Simulation summary

When Cu3 Ni1 O6 (241) (#65) is calculated with DFT (r2SCAN) (remark: perhaps lowered by a distortion), the surface energy is 1.01 J/m^2.

When hafnium oxysulfide (#129) is calculated with hybrid DFT (HSE06), the calculated minimum direct band gap is 1.96 eV and the theoretical density is 9.35 g cm⁻³.

When BiCuS2 (Pnma) is calculated with r2SCAN's bands fitted to HSE06's (with spin-orbit coupling), the electronic band gap used (HSE06 hybrid functional, spin-orbit effects included) is 1.22 eV.

When Ca1 Cu2 K1 Sb2 (0001) (#164) is calculated with r2SCAN+rVV10, the work function is 1.57 eV.

We ran r2SCAN+D4 on F2 N2 Y2 Zr1 (#166) and found that its net spin moment is 0.00 μB/atom.

We ran hybrid DFT (HSE06) on body-centered orthorhombic beryllium dihydride and found that its mean atomic volume is 7.8 Å³ per atom. Measurements on it find a volume of 8.09 Å³/atom (diffraction).

When C6 Ca2 Li5 Mg5 P6 (#156) is calculated with DFT (r2SCAN), the shear modulus μ is 51 GPa and the tensile modulus is 125 GPa.

When Al1 B1 N2 (#122) is calculated with hybrid DFT (HSE06), the calculated minimum direct band gap is 4.17 eV.

We ran DFT (r2SCAN) on Al6 Ga9 Ge31 Sr6 Tl2 (#146) and found that its calculated bandgap is 0.00 eV.

We ran r2SCAN+rVV10 on B5 Ge1 Si1 (#5) and found that its bulk modulus is 162 GPa.

We ran r2SCAN+rVV10 on Cu2 Sb1 Se4 Tl1 (#152) and found that its mean atomic volume is 25.5 Å³ per atom.

We ran an independent-particle absorption spectrum (r2SCAN, shifted to HSE06's gap) on Hf1 Mo6 S8 (#1) (remark: by direct transitions alone, 0.18 eV above the indirect gap) and found that its optical absorption edge taken at α = 1 μm⁻¹ is 1.40 eV.